Calculated properties

At the optB88-vdW level, CdI2-type silicon(IV) sulfide in P-3m1 (+1.5% strain applied along the [11-20] axis) shows a strain-induced change in total energy of 2.300 meV/atom and a σ (uniaxial, tension positive) of 2.575 GPa. At the PBEsol level, tetragonal Br4InNa in I-4 (remark: without LO-TO splitting) shows a maximum zone-center phonon frequency (no LO-TO splitting) of 226 cm^-1. At the r2SCAN level, rhombohedral Cd4S3Te2Zn in R3m shows a calculated direct band gap of 0.221 eV. According to PBEsol, trigonal Be2KLiSb2 in P-3m1 has a Debye characteristic temperature from elastic data of 293.8 K. According to HSE06, rhombohedral Au6NbTa2 in R-3m has a near-Fermi-level density of states (DOS, window half-width ≈ 0.4 eV) of 0.237 states/eV per atom, a G_Hill of 72.59 GPa, a Young's modulus E in the Hill approximation of 194.6 GPa, a highest Γ-point phonon frequency of the simulation cell of 183.5 cm^-1, a mixing energy relative to NbAu2 and TaAu2 in the P6/mmm structure of -2.158 meV/atom and a Poisson's ratio (Voigt–Reuss–Hill average) of 0.340. At the PBEsol level, tetragonal NbO4W in P-421m shows a cell parameter a of 4.924 Å, a unit cell dimension c of 5.630 Å, a density of 8.291 g cm⁻³ and a mean nearest-neighbour (NN) spacing of 1.992 Å. When Al2Cu (I4/mcm) is measured, the volume is 14.96 Å³/atom (diffraction). According to EAM (force field), θ-Al2Cu in I4/mcm has a mean atomic volume of 15 Å³ per atom. At the HSE03 level, tetragonal Al2PtRh in P4/mmm shows a lowest optical phonon frequency at Γ (imaginary shown as negative) of 95.39 cm^-1. According to SevenNet-0 (machine-learned potential), tetragonal Ba3Bi2O5Se in P4/mmm has a mean atomic volume of 22 Å³ per atom. At the PBEsol level, tetragonal Cs2IN3 in P4/mbm (remark: without LO-TO splitting) shows a maximum zone-center phonon frequency (no LO-TO splitting) of 2154 cm^-1. According to LDA, NiB in I41/amd has a near-Fermi-level density of states (DOS, window half-width ≈ 0.2 eV) of 0.561 states/eV per atom and an energy relative to the Cmcm phase of 15.64 meV/atom. According to PBEsol, Li6PO5Cl in F-43m has a mean atomic volume of 11 Å³ per atom. According to SevenNet-0 (machine-learned potential), monoclinic Ba6S5Te in C2/m has a G_Hill of 18.33 GPa, a Young's modulus E in the Hill approximation of 46.77 GPa, a Poisson's ratio (Voigt–Reuss–Hill average) of 0.276, an isotropic aggregate VP of 3.695 km/s, a shear sound speed (polycrystalline) of 2.056 km/s and a Debye characteristic temperature from elastic data of 207.4 K. At the PET-MAD-S 1.6 (machine-learned potential) level, Ca2GaGe in Amm2 shows a mean atomic volume of 25 Å³ per atom. At the r2SCAN level, cubic CoCrFeSn in F-43m (remark: doubtful: two programs disagree under PBEsol) shows a near-EF spin polarization of -40.76 %. At the PBEsol level, Zr2Ti2C3 in R-3m shows an intrinsic resistivity at 300 K of 59 μΩ cm. At the r2SCAN level, monoclinic Al2GaInN4 in Cm shows a bulk modulus B0 of 185 GPa. At the HSE06 level, rhombohedral CdNi in R-3m shows a near-Fermi-level density of states (DOS, window half-width ≈ 0.2 eV) of 0.549 states/eV per atom. At the MACE-MPA-0 (machine-learned potential) level, tetragonal Cu2NiSi in I4/mmm shows a lowest optical phonon frequency at Γ (imaginary shown as negative) of 143.0 cm^-1. At the AM05 level, trigonal AlBGaP3 in P3m1 ((0001)-plane biaxial strain: +0.75%) shows a strain-induced change in total energy of 1.180 meV/atom and a mean in-plane stress σ∥ (positive = tensile) of 1.479 GPa. At the PET-OMAD-S (machine-learned potential) level, monoclinic MgS4W in P2/c shows a G_Hill of 19.00 GPa, a Young's modulus E in the Hill approximation of 51.93 GPa, a Poisson's ratio (Voigt–Reuss–Hill average) of 0.366, an isotropic aggregate VP of 4.406 km/s, a shear sound speed (polycrystalline) of 2.022 km/s and a Debye characteristic temperature from elastic data of 249.8 K. According to r2SCAN, tetragonal AsGa2InP2 in I-4m2 (+3.6% biaxial strain parallel to (001), zero out-of-plane strain) has a strain-induced change in total energy of 28.30 meV/atom and a mean in-plane stress σ∥ (positive = tensile) of 5.190 GPa. According to PET-OMat-S (machine-learned potential), tetragonal Na2O2Zn in I4/mmm has a mean atomic volume of 15 Å³ per atom. At the LDA (VWN) level, tetragonal AgB2CuS4 in I-4 shows a conduction-band effective mass of 0.56 m₀.